hybrid DFT (HSE06) predicts that monoclinic Y₃Cu₄W₈SbO₃₂ in C2 (spin-unpolarized) has an E_f of -2.14 eV atom⁻¹.
r2SCAN+rVV10 gives the (101̄1) surface of hexagonal Sc₄AlN₃ in P6₃/mmc a surface energy γ of 1.85 J/m^2.
DFT (r2SCAN) predicts that hexagonal Y₂Ge₃O₉ in P6₃/m has a total magnetic moment per atom of 0.00 μB per atom.
DFT (r2SCAN) gives rhombohedral Gd₂LuNi₉ in R3̄m a modulus of elasticity in shear of 59 GPa and an elastic modulus of 156 GPa.
an estimate of Ce³⁺'s light (r2SCAN+U ΔSCF and a learned potential's force constants, scaled to measurement) gives tetragonal Ca₂SiB₂O₇ in P4̄2₁m an est. Ce(III) 5d-to-4f transition energy in emission of 3.40 eV.
DFT (r2SCAN) predicts that the point defect Vac(In) (q = 0) in orthorhombic SrCuIn₄ in Cmcm has a total magnetic moment change ΔM upon vacancy formation of 0.00 μ_B.
DFT (r2SCAN) gives marcasite-type manganese diantimonide an incompressibility of 54 GPa.
DFT (r2SCAN) predicts that orthorhombic Sr₂Pd₃ in Cmce has a volume of 23.4 Å^3/atom.
r2SCAN+rVV10 gives LaZn3In in I4mm an average surface energy γ_avg of the Wulff particle of 1.20 J/m^2, an area fraction of the dominant facet family in the Wulff shape of 41 %, a flatness of the Wulff polyhedron of 1.055, an elongation of the Wulff shape of 1, a sphericity of the equilibrium crystal shape of 0.96 and an E_f of a 5 nm nanoparticle of -0.222 eV atom⁻¹.
DFT (r2SCAN) predicts that the (111) surface of monoclinic Sm₂HgO₄ in C2/m has a surface energy γ of 0.74 J/m^2.
DFT (r2SCAN) predicts that orthorhombic YPd₂Cu₂Ag in Imm2 has a total magnetic moment per atom of 0.00 μB per atom.
DFT (r2SCAN) predicts that the (101) surface of tetragonal AgBe₁₆Sn₁₅As₃₂ in P4̄ has a surface energy γ of 0.82 J/m^2.
DFT (r2SCAN) predicts that the (0001) surface of D019 Co₃Pt has a surface energy γ of 2.10 J/m^2.
DFT (r2SCAN) gives Y12Co6Si in Im-3 (remark: another defect is cheaper) an E_form of the lowest-energy stoichiometric antisite pair of 1.36 eV.
RPBE predicts that the (111) surface of orthorhombic MnPd₃Ge₂ in Pnma has a H adsorption energy (RPBE) of -0.06 eV, a RPBE adsorption energy of OH of -0.57 eV and a difference in adsorption energy (H minus OH) calculated with the RPBE functional of 0.51 eV.
hybrid DFT (HSE06) predicts that CuAu-ordered Ga2SbAs in P-4m2 has a calculated lowest direct bandgap of 0.66 eV. As measured, GaAs0.5Sb0.5 (alloy, F-43m) has a band gap of 0.81 eV.
r2SCAN+rVV10 gives the point defect Liᵢ in orthorhombic CdBeTe₂ in Pna2₁ a V(host + one Li atom) − V(host) of 10.0 Å³ and a change in total magnetic moment of the cell on adding one Li atom of 0.00 μ_B.
r2SCAN+rVV10 gives the (100) surface of triclinic MgSi₂B₂O₈ in P1̄ a surface energy γ of 0.49 J/m^2.
r2SCAN+rVV10 predicts that β-lithium metatitanate has an E_f of -2.93 eV atom⁻¹. Measurements on Li2TiO3 (C2/c) find a formation enthalpy of -2.886 eV/atom (298.15 K, National Bureau of Standards selected value).
r2SCAN+rVV10 predicts that trigonal PrRhBr in P3̄m1 has an E_f of -1.33 eV atom⁻¹.
r2SCAN+rVV10 gives trigonal BiIn₃Te₂ in P3m1 a crystallographic density Dx of 6.12 g/cm³, an energy above the lowest-energy combination of other phases of 48 meV atom⁻¹, a cohesive energy of 2.84 eV atom⁻¹ and a DOS(EF) of 0.01 per eV per atom.
DFT (r2SCAN) gives LiCa7Pt24O48 in Cmmm a volume of 11.8 Å^3/atom.
DFT (r2SCAN) gives the (101) surface of triclinic Be₁₅NiO₁₆ in P1 a surface energy γ of 1.36 J/m^2.
DFT (r2SCAN) predicts that the (110) surface of cubic Co₂₄Pt₅ in I4̄3m has a work function φ of 4.70 eV.